Calculated properties

AgAlTe2 (I-42d), Cd substituting for Al, 1 in 8 by GGA-PBEsol → theoretical max. energy gap near E_F 1.044 eV, theoretical gap between the highest occupied and lowest unoccupied levels 0.000 eV [measured: undoped AgAlTe2 (I-42d): band gap = 2.27 eV (300 K, room-temperature measurement quoted from Tell et al.)]
ScInF4 (P-1), Ga substituting for Sc, 1 in 6 by r2SCANh → theoretical max. energy gap near E_F 3.573 eV, theoretical gap between the highest occupied and lowest unoccupied levels 3.573 eV
In3Al2N3P2 (Cm), neutral In vacancy (site 2 of 3), 30-atom cell by HSE06 hybrid DFT → theoretical max. energy gap near E_F 1.225 eV, theoretical gap between the highest occupied and lowest unoccupied levels 0.000 eV
cadmium zinc selenide (CdZn3Se4) (P-4m2), phosphorus-on-selenium substitution (P_{Se}) (next to 4 Zn), 1/16 substitution by HSE06 hybrid DFT → theoretical max. energy gap near E_F 1.819 eV, theoretical gap between the highest occupied and lowest unoccupied levels 0.000 eV [measured: CdZn3Se4 (alloy, F-43m): band gap = 2.46 eV (film, 15 K, photoluminescence)]
Ca2YAgSe4 (P2/m), neutral Ag-on-Ca antisite (site 1 of 2), 32-atom cell by HSE06 hybrid DFT (remark: doubtful: the k-mesh, or the interpolation on it, may be too coarse) → theoretical max. energy gap near E_F 1.370 eV
BaThP2O8 (C2/c), neutral O vacancy (site 1 of 4), 48-atom cell by PBE0-1/3 → theoretical max. energy gap near E_F 6.927 eV, theoretical gap between the highest occupied and lowest unoccupied levels 6.927 eV
cubic SrTiO3 (Pm-3m), Ni substituting for Ti, 7.14% Ni by HSE06 hybrid DFT → theoretical max. energy gap near E_F 2.672 eV, theoretical gap between the highest occupied and lowest unoccupied levels 2.672 eV [measured: undoped SrTiO3 (cubic perovskite, Pm-3m): band gap = 3.2 eV]
AgNCO (Cmcm), titanium-on-silver substitution (Ti_{Ag}), 8.33% Ti substitution by DSH (remark: doubtful: the moment doesn't fit the electron count, so bands are partly filled on this k-mesh) → theoretical max. energy gap near E_F 1.832 eV, theoretical gap between the highest occupied and lowest unoccupied levels 0.000 eV, net magnetic moment of the simulation cell (spin only) 1.75 μB, largest local spin magnetic moment μ_spin 1.360 μB [measured: undoped AgNCO (Cmcm): optical gap = 4.0 eV (optical)]